Simulation summary

When LaAgGa2 (space group R-3m, no. 166) is calculated with PET-OMAD-S (machine-learned potential), the volume is 21 Å³ per atom. We ran GGA-PBEsol on Ge2BO3Br (space group P321, no. 150) and found that its energy of formation is -1.5 eV per atom. We ran GGA-PBEsol on KBe2BO3F2 (space group R32) and found that its theoretical band gap is 6.1 eV. Experimentally, it has an optical gap of 9.7 eV (7 K, lowest). We ran r2SCAN+D3(BJ)-ATM on MgZn4HgO6 (space group C2, no. 5) and found that its volume is 10 Å³ per atom. When BP (space group P42/mnm) is calculated with BLYP (remark: without LO-TO splitting), the top optical phonon is 815 cm⁻¹. In the lab, BP (zinc blende, F-43m) shows a highest zone-centre phonon of 794 cm⁻¹ (300 K, Raman scattering). When Rb2LiBi (space group Cmcm) is calculated with MS0, the volume is 41 Å³ per atom. We ran HSE06 on ordered InP0.25As0.25Sb0.5 (space group R3m, no. 160) and found that its theoretical band gap is 0.0 eV. When NaH2I (space group P21/m, no. 11) is calculated with PBEsol+D3(BJ), the volume is 21 Å³ per atom. When chalcopyrite zinc germanium nitride is calculated with GGA-PBEsol, the bulk modulus is 182 GPa. We ran WC on Zr3VN2 (space group Amm2, no. 38) and found that its density of states within about 0.2 eV of the Fermi level is 0.570 states/eV per atom. When LaZrN2 (space group R-3m, no. 166) (constrained to the YZrN2 lattice) is calculated with r2SCAN+D3(BJ)+SOC, the density of states within about 0.2 eV of the Fermi level is 0.221 states/eV per atom and the mean Fermi velocity is 8.455 10⁵ m/s. We ran GGA-PBEsol on Al8P5Sb3 (space group Pm) and found that its volume is 23 Å³ per atom. We ran r²SCAN on HfTaW4 (space group Cmmm, no. 65) (constrained to the TiTaW4 lattice) and found that its density of states within about 0.2 eV of the Fermi level is 0.565 states/eV per atom, its Drude plasma energy (mean over directions) is 6.230 eV and its resistivity times mean free path, ρλ (mean over directions) is 9.339 10⁻¹⁶ Ω m². When ordered Mg0.25Zn0.75Cl2 (space group C2, no. 5) is calculated with GGA-PBEsol (remark: doubtful), the volume is 27 Å³ per atom. We ran GGA-PBEsol on K2AcSbTe4 (space group P2/m, no. 10) (remark: doubtful) and found that its mean electron mass is 0.22 electron masses. We ran optB88-vdW on Ba3Cr2S6 (space group I4/mmm) and found that its theoretical band gap is 0.0 eV. We ran r2SCAN+D3(BJ) on CCl2F2 (dichlorodifluoromethane) (space group Fdd2, no. 43) (P = 1.5 GPa) and found that its volume is 17 Å³ per atom. We ran PET-OMAD-S (machine-learned potential) on ordered GeS0.2Se0.2Te0.6 (space group Cm, no. 8) and found that its volume is 24 Å³ per atom. We ran GGA-PBEsol on B2 ScCu (space group Pm-3m) and found that its volume is 17 Å³ per atom. Measurements on it find a volume of 17.26 Å³/atom (diffraction). When Y2RuAgC (space group P4/mmm, no. 123) is calculated with rSCAN, the density of states within about 0.2 eV of the Fermi level is 0.442 states/eV per atom. When H2Hg2O3 (space group P-3m1, no. 164) (constrained to the H2Cd2O3 lattice) is calculated with rVV10 (remark: without LO-TO splitting), the top optical phonon is 3572 cm⁻¹. When In2GaP2As (space group I-4m2, no. 119) (under biaxial strain of -1.5% in the (001) plane) is calculated with r2SCAN50, the theoretical band gap is 3.5 eV. When Ca6ZrSe8 (space group Fm-3m) is calculated with PET-OMAD-S (machine-learned potential), the longitudinal speed of sound in a polycrystal is 4.414 km/s, the transverse speed of sound in a polycrystal is 2.542 km/s and the elastic Debye temperature is 282.4 K. We ran GGA-PBEsol on SrMgCu2Hg2 (space group P-3m1, no. 164) and found that its energy of formation is -0.2 eV per atom.